Computed values

Zr3Fe4Sn4 (space group Pnma) by r2SCAN meta-GGA => volume 18.1 Å³/atom
CsBrF4 (space group Immm) by r2SCAN+rVV10 => volume 18.8 Å³/atom
SiSeS (space group P2_1/c) by HSE06+D3 => volume 23.9 Å³/atom
LiFeF3 (space group Cmc2_1) by r2SCAN meta-GGA => volume 11.0 Å³/atom
Ba2Cu2O3 (space group C2/m) by r2SCAN meta-GGA => volume 21.1 Å³/atom
LaRhGe (space group Pnma) by r2SCAN meta-GGA => volume 20.4 Å³/atom
orthorhombic perovskite ScVO3 by r2SCAN+U+rVV10 => volume 10.2 Å³/atom
BaBe3O4 (space group P-62c) by r2SCAN meta-GGA => volume 10.8 Å³/atom
CuMn2O6 (space group P-31m) by r2SCAN+U+rVV10 => volume 9.3 Å³/atom
LaSnBi (space group P4/nmm) by rev-vdW-DF2 => volume 31.4 Å³/atom
V3Si2O8 (space group Pc) by r2SCAN+U => volume 10.1 Å³/atom
LiCa2C3H (space group P4/mbm) by r2SCAN+rVV10 => volume 12.2 Å³/atom [measured: volume 12.48 Å³/atom (150 K, diffraction)]
BaAg2GeTe4 (space group I222) by r2SCAN+rVV10 => volume 32.0 Å³/atom
hexagonal GeSb2Te4 by r2SCAN+rVV10 => volume 31.0 Å³/atom
ordered W0.75Mo0.25 (space group Fm-3m) by r2SCAN meta-GGA => volume 15.8 Å³/atom
Sr2(O2)F2 (space group C2/m) by HSE06+D3 => volume 15.3 Å³/atom
FeCuZn (space group P4/nmm) by r2SCAN meta-GGA => volume 12.3 Å³/atom
PbZrO4 (space group I4_1/a) by r2SCAN meta-GGA => volume 12.2 Å³/atom
Mo3Ni3C (space group Fd-3m) by r2SCAN meta-GGA => volume 11.8 Å³/atom
Rb2LiAlH6 (space group P-3m1) by r2SCAN meta-GGA => volume 14.6 Å³/atom
Zn2V4O9 (space group P-1) by r2SCAN+U => volume 10.1 Å³/atom
BaMgO2 (space group P3_121) by r2SCAN meta-GGA => volume 17.0 Å³/atom
Mn2SiO3(OH)2·H2O (space group Pca2_1) by r2SCAN+U+rVV10 => volume 9.3 Å³/atom [measured: volume 9.39 Å³/atom (diffraction)]
MgNi6As4 (space group P-6m2) by r2SCAN meta-GGA => volume 13.3 Å³/atom
V5B6 (space group Cmmm) by r2SCAN meta-GGA => volume 8.6 Å³/atom
BaCuScS3 (space group Cmcm) by r2SCAN meta-GGA => volume 21.4 Å³/atom
CoAsS (space group Pmn21) by r2SCAN meta-GGA => volume 14.7 Å³/atom [measured: CoAsS (Pca21): volume 14.51 Å³/atom (diffraction)]
ordered Mg0.5Hg0.5F2 (space group C2/c) by r2SCAN+rVV10 => volume 12.6 Å³/atom
Zr2VMn3 (space group P6_3/mmc) by r2SCAN meta-GGA => volume 16.6 Å³/atom
SbAs3Te6 (space group P2_1/m) by r2SCAN+rVV10 => volume 31.3 Å³/atom
antifluorite Mg2Ge (space group Fm-3m) by r2SCAN meta-GGA => volume 21.5 Å³/atom
Ba4In6O13 (space group Iba2) by GGA-PBEsol => volume 15.6 Å³/atom [measured: volume 15.51 Å³/atom (diffraction)]